First-principles data

At the PBE level, Ta$_{2}$WOs in Fm$\bar{3}$m, cubic shows a computed band gap of 0.00 eV.
At the r2SCAN level, CePt$_{5}$P in P4/mmm, tetragonal shows a computed band gap of 0.00 eV.
According to HSE06, LiSi2N3 in Cmc21 has a computed band gap of 6.51 eV. Measurements on it find an optical gap of 6.4 eV (the energy of exciton creation, at an unstated temperature, by diffuse reflectance).
According to r2SCAN+U, NiPdF$_{6}$ in Fm$\bar{3}$m, cubic has a computed band gap of 1.66 eV.